DFT results

Q: What does DFT-r2SCAN give for monoclinic ZrTi6N7 [C2/m, #12] (biaxial ε∥ = -1.6%, (001) plane)?
A: The cell volume per atom is 10 A^3/atom.

Q: What does DFT-PBE give for tetragonal Hf2Ni2Sn [P4/mbm, #127] (ε_[100] = +0.75%, uniaxial)?
A: The unit-cell edge length c is 3.386 angstrom, the density ρ is 11.56 g/cm³, the average nearest-neighbor distance ⟨dNN⟩ is 2.638 angstrom, the shortest Ni nearest-neighbour distance is 2.521 angstrom, the distance from Ni to its farthest first-shell neighbor is 2.815 angstrom and the strain averaged over the two transverse directions is -0.255 %.

Q: What does DFT-PBEsol give for cubic Sr2HfZrO6 [Fm-3m, #225]?
A: The density ρ is 6.446 g/cm³, the average nearest-neighbor distance ⟨dNN⟩ is 2.222 angstrom, the unit cell dimension a is 8.230 angstrom and the ⟨dNN⟩ (Zr site, 6-fold coordination) is 2.067 angstrom.

Q: What does MACE-MPA-0 (machine-learned potential) give for monoclinic Hf2ZrC3 [C2/m, #12]?
A: The E − E(P2/m ordering) is -1.506 meV/atom.

Task: estimate the AM05 result for orthorhombic Hf2TiSiO8 [Cmm2, #35].
Answer: theoretical band gap 2.0 eV

Task: estimate the DFT-r2SCAN result for ZnAl2O4 spinel [Fd-3m] (-2.4% biaxial strain in the (001) plane).
Answer: cell volume per atom 9 A^3/atom
When unstrained ZnAl2O4 (Fd-3m) is measured, the volume is 9.44 Å³/atom (diffraction).

Task: estimate the DFT-PBEsol result for trigonal MgZn5O6 [P3m1, #156] (biaxial ε∥ = -2%, (0001) plane).
Answer: electron effective mass m* 0.18 m_e

Q: What does EAM (force field) give for hcp Au [P63/mmc] (+0.5% biaxial strain in the (11-20) plane)?
A: The cell volume per atom is 17 A^3/atom.
Experimentally, unstrained Au (P63/mmc) has a volume of 17.77 Å³/atom (diffraction).

Q: What does r2SCAN+D3(BJ) give for antiperovskite Sm3InN?
A: The net spin moment is 3.3 μB per atom.

Task: estimate the DFT-PBE result for trigonal ordered Ga0.5Al0.5P [P3m1, #156].
Answer: εs 12

Q: What does CHGNet 0.3.0 (machine-learned potential) give for zinc-blende BP [F-43m, #216] (ε_[110] = -1%, uniaxial) (remark: without LO-TO splitting)?
A: The highest optical phonon frequency at Γ is 531 1/cm.
As measured, unstrained BP (zinc blende, F-43m) has a highest zone-centre phonon of 794 cm⁻¹ (300 K, Raman scattering).

Q: What does DFT-PBEsol give for trigonal InGaAlP3 [P3m1, #156]?
A: The electron effective mass m* is 0.13 m_e.

Task: estimate the PBE+D3(BJ) result for In2TeSe [R3m] (-4.5% biaxial strain in the (0001) plane, other dimensions held).
Answer: lowest zone-centre optic mode frequency (negative when imaginary) 36.09 1/cm

Q: What does DFT-r2SCAN give for orthorhombic Zn2Cd4SeTe5 [Pmm2, #25] (biaxial ε∥ = +1.6%, (010) plane)?
A: The harmonic average of the effective mass of holes over crystal directions is 0.219 m_e, the strain energy is 3.603 meV/atom and the mean in-plane stress σ∥ (positive = tensile) is 1.231 GPa.

Task: estimate the DFT-PBEsol result for trigonal ordered HgSe0.5Te0.5 [P3m1, #156] (ε_[11-20] = +2%, uniaxial).
Answer: strain averaged over the two transverse directions -0.747 %

Task: estimate the DFT-PBE result for monoclinic ZrNb5 [P2/m, #10] (ε_[010] = +1.5%, uniaxial).
Answer: density of states within about 0.2 eV of the Fermi energy 1.514 states/eV per atom, strain energy 0.540 meV/atom and uniaxial stress (+ tensile, − compressive) 0.804 GPa

Q: What does rev-vdW-DF2 give for trigonal WTaSe2Te2 [P3m1, #156] (pressure: 4 GPa)?
A: The unit cell dimension a is 3.435 angstrom, the unit-cell edge length c is 12.90 angstrom, the density ρ is 9.797 g/cm³, the average nearest-neighbor distance ⟨dNN⟩ is 2.625 angstrom, the shortest Se nearest-neighbour distance is 2.553 angstrom and the distance from Se to its farthest first-shell neighbor is 2.576 angstrom.

Q: What does DFT-PBE give for hexagonal SnO2 [P6_222, #180] (remark: doubtful)?
A: The harmonic average of the effective mass of holes over crystal directions is 4.118 m_e.

Q: What does DFT-PBEsol give for monoclinic Ga2AlP3 [Cm, #8] (remark: doubtful)?
A: The electron effective mass m* is 0.28 m_e.

Task: estimate the DFT-PBEsol result for rhombohedral KLiTa2S6 [R3, #146].
Answer: electron effective mass m* 0.46 m_e

Task: estimate the DFT-r2SCAN result for monoclinic V4Ni3AgO12 [C2/m, #12].
Answer: theoretical band gap on the k-point mesh, which may exceed the true gap (0 if below 0.1 eV) 0.00 eV

Task: estimate the AM05 result for TaNb5C5 [Cm] (remark: doubtful: it includes the strain energy of another functional's geometry).
Answer: enthalpy of formation -0.7 eV atom⁻¹

Q: What does DFT-PBEsol give for AlTaO4 [Cmc21] (+1.5% biaxial strain in the (001) plane)?
A: The distance from Ta to its farthest first-shell neighbor is 2.030 angstrom and the out-of-plane strain ε⊥ for the (001) orientation is -1.665 %.

Q: What does DFT-PBE give for Co2VSi [Fm-3m]?
A: The cell volume per atom is 11 A^3/atom.